- SrBaTe2O8 (R-3, No. 148): r²SCAN calculated band gap 3.24 eV
- lanthanum scandium sulfide LaScS2 (P4/mmm, No. 123), at the lattice parameters of LaYS2: HISS calculated band gap 0.00 eV
- Sn4Si3C (P3m1, No. 156), under biaxial strain of +0.75% in the (0001) plane: HSE06 calculated band gap 0.00 eV
- Sr-Zn compound SrZn (Cmcm, No. 63): PBEsol calculated band gap 0.00 eV
- Mg3BN3 (P4/mmm, No. 123), uniaxial strain ε = -2.4% along [001]: DD-r2SCANH calculated band gap 1.55 eV
- Mg3SSe2 (Immm, No. 71): r²SCAN calculated band gap 2.65 eV
- zinc-blende ZnS, under biaxial strain of +1% in the (110) plane: DD-PBE0 calculated band gap 3.26 eV [experimental value: unstrained ZnS (zincblende, F-43m): band gap 3.8 eV (direct)]
- AlTi4C2Se (P-6m2, No. 187): r²SCAN calculated band gap 0.00 eV
- AlInB2N4 (Pm, No. 6), uniaxial strain ε = -0.75% along [001]: LDA calculated band gap 2.26 eV
- Li3Te2 (P-3m1): HSE06 calculated band gap 0.00 eV
- calcium lead hafnium oxide CaPbHf2O6 (Imm2, No. 44), (100) biaxial strain, ε_∥ = +3%, ε_⊥ = 0: HSE06 calculated band gap 4.45 eV
- lanthanum tantalum germanide LaTaGe (P4/nmm, No. 129): r2SCAN+SOC calculated band gap 0.00 eV
- tin cadmium selenide SnCdSe2 (P63mc, No. 186): LDA calculated band gap 0.39 eV
- Ca3InN (Pm-3m): vdW-DF3-opt1 calculated band gap 0.00 eV
- Al2GaBP4 (P3m1, No. 156): HSE06 calculated band gap 1.51 eV
- lithium rhodium sulfide LiRhS2 (P-3m1, No. 164), under +4.5% shear between [0001] and [1-100]: PBEsol calculated band gap 0.72 eV
- gallium sulfide GaS (R-3m, No. 166): r2SCAN+D3(BJ) calculated band gap 1.99 eV [experimental value: GaS (3-layer polytype, R-3m): band gap 2.55 eV (film, room-temperature photoluminescence)]
- Ga2In5P5As2 (R3m, No. 160), at 3 GPa: HSE06 calculated band gap 1.08 eV
- barium titanium niobium oxide Ba2TiNbO6 (Fm-3m, No. 225), at 6 GPa: PBEsol+DMFT calculated band gap 0.00 eV
- AgAlS2 (P3m1): SCAN calculated band gap 2.27 eV [experimental value: AgAlS2 (chalcopyrite, I-42d): band gap 3.13 eV]
- CdHg3S4 (P-43m): mTASK calculated band gap 0.97 eV
- Li2H4O2BrI (Pmm2, No. 25): DD-PBE0 calculated band gap 6.28 eV
- Ir2CuAl (Fm-3m): OFR2 calculated band gap 0.00 eV
- Y2ScRh3Ni3In3 (Imm2): HSE06 calculated band gap 0.00 eV
- Ba3SrNb2O9 (P-3m1), -2.4% biaxial strain in the (0001) plane: HSE06 calculated band gap 4.53 eV
- SbP3O4F4 (P1, No. 1): vdW-DF3-opt1 calculated band gap 3.25 eV
- vanadium niobium carbide VNbC2 (P-6m2, No. 187), at the lattice parameters of TaNbC2: HISS calculated band gap 0.00 eV
- gallium indium aluminum nitride Ga2In2AlN5 (R-3m, No. 166), at the lattice parameters of Sc2In2AlN5: DD-PBE0 calculated band gap 1.48 eV
- niobium tungsten vanadium silicide NbWV2Si4 (Pmm2, No. 25), at the lattice parameters of NbWTi2Si4: HSE06 calculated band gap 0.00 eV
- Rb2PdHg2Cl8 (C2/m): HSE06 calculated band gap 3.37 eV
- In5P2As2Sb (Cm, No. 8), uniaxial strain ε = +1.6% along [100]: optPBE-vdW calculated band gap 0.00 eV
- GdTeSe2O (P4/nmm, No. 129): LDA+U calculated band gap 0.00 eV